ZrSeTe [P21/m] by optB86b-vdW => density of states within about 0.2 eV of the Fermi level 0.165 states/eV per atom
tetragonal SrY4Rh5(110) surface [P4/mmm], 4.8-Å-thick slab by MACE-MPA-0 (machine-learned potential) => surface energy 0.94 J/m²
orthorhombic V2MoSi(110) surface [Ama2], 5.8-Å-thick slab by HSE06 hybrid DFT (remark: doubtful: it includes the strain energy of another functional's geometry) => surface energy 3.00 J/m²
tetragonal YScIn2N4(100) surface [I-4m2], 11.8-Å-thick slab by WC => electron affinity 2.93 eV
monoclinic Mo5Ag(100) surface [P2/m], 10.7-Å-thick slab by DFT (PBEsol) => density of states within about 0.2 eV of the Fermi level 0.806 states/eV per atom
hexagonal perovskite Ba5Ta4O15 by DD-r2SCANH => calculated widest gap near the Fermi level 5.413 eV, calculated gap between filled and empty levels 5.413 eV; vs expt.: band gap = 4.5 eV (powder, diffuse reflectance)
Zn3GaAlN4 [Cc], neutral Zn-on-Ga antisite, 36-atom cell, from the pure elements by DFT-LDA (remark: doubtful: it includes the strain energy of another functional's geometry) => formation energy 1.97 eV
tetragonal Ag7Cu(110) surface [P4/mmm], 10.1-Å-thick slab by PET-OMAD-S (machine-learned potential) => surface energy 1.19 J/m²
orthorhombic Zr4P3O [Cmmm] by GAM => density of states within about 0.4 eV of the Fermi level 0.551 states/eV per atom
orthorhombic TiNi3Al6 [Amm2] by AM05 (remark: doubtful: it includes the strain energy of another functional's geometry) => energy of mixing from Ti2Al3 and Ni2Al3 in the I4/mmm structure 63.68 meV/atom
monoclinic Sn5Ge2Si5 [Pm], Ga(Sn) (next to 1 Ge and 3 Sn), 1 of 10 replaced by r2SCAN meta-GGA => density of states within about 0.4 eV of the Fermi level 0.109 states/eV per atom
rhombohedral Pb3CdS2Se2(11-20) surface [R-3m], 6.2-Å-thick slab by PET-MAD-S 1.6 (machine-learned potential) => surface energy 0.47 J/m²